DFT results

| compound | symmetry | case | method | remark | result | measured |
|---|---|---|---|---|---|---|
| CoGe₂Ru₃Si₂ | #6 | - | SCAN | - | density of states within about 0.2 eV of the Fermi level 0.562 states/eV per atom; spin polarisation near the Fermi level -34.24 %; largest spin moment on one atom 1.011 μB | - |
| BiRuO3 | R3c | -1.6% biaxial strain in the (0001) plane | DFT-LDA | - | density of states within about 0.2 eV of the Fermi level 0.628 states/eV per atom; energy relative to the unstrained cell 7.846 meV/atom; mean in-plane stress, positive in tension -6.692 GPa | - |
| EuGe2-type calcium disilicide | - | (112̄0) in-plane biaxial strain of -2.25% | WC | - | density of states within about 0.2 eV of the Fermi level 0.217 states/eV per atom; mean Fermi velocity 6.429 10⁵ m/s | - |
| C₃Hf₃PtSn | #156 | at 6 GPa | GGA-PBEsol | - | density of states within about 0.2 eV of the Fermi level 0.261 states/eV per atom | - |
| NbVC | P3m1 | +4.5% biaxial strain in the (11-20) plane, other dimensions held | r2SCAN meta-GGA | - | density of states within about 0.2 eV of the Fermi level 0.418 states/eV per atom | - |
| NiP | Cmcm | - | GGA-PBE | - | density of states within about 0.2 eV of the Fermi level 0.428 states/eV per atom; mean Fermi velocity 6.391 10⁵ m/s | - |
| LaMn₂Si₂ | #139 | (001) in-plane biaxial strain of +3% | GGA-PBEsol | - | density of states within about 0.2 eV of the Fermi level 0.646 states/eV per atom; spin polarisation near the Fermi level -24.79 %; largest spin moment on one atom 1.768 μB; energy relative to the unstrained cell 17.33 meV/atom; mean in-plane stress, positive in tension 5.713 GPa | unstrained LaMn2Si2 (I4/mmm): ordered moment 2.74 μB (for Mn, 4.2 K, neutron powder diffraction) |
| cubic niobium nitride | - | at 2.5 GPa | GGA-PBE | doubtful | density of states within about 0.2 eV of the Fermi level 0.452 states/eV per atom | - |
| CCr₂N | #187 | -4.5% uniaxial strain parallel to [0001] | SCAN | - | density of states within about 0.2 eV of the Fermi level 0.447 states/eV per atom | - |
| CsCl-type InPd | - | - | GGA-PBEsol | - | density of states within about 0.2 eV of the Fermi level 0.353 states/eV per atom; mean Fermi velocity 10.31 10⁵ m/s | - |
| PbTi2ZrS6 | P4/mmm | - | GGA-PBE | doubtful | density of states within about 0.2 eV of the Fermi level 0.603 states/eV per atom | - |
| Si₂TaV | #65 | constrained to the HfTaSi₂ lattice | GGA-PBE | doubtful | density of states within about 0.2 eV of the Fermi level 0.734 states/eV per atom | - |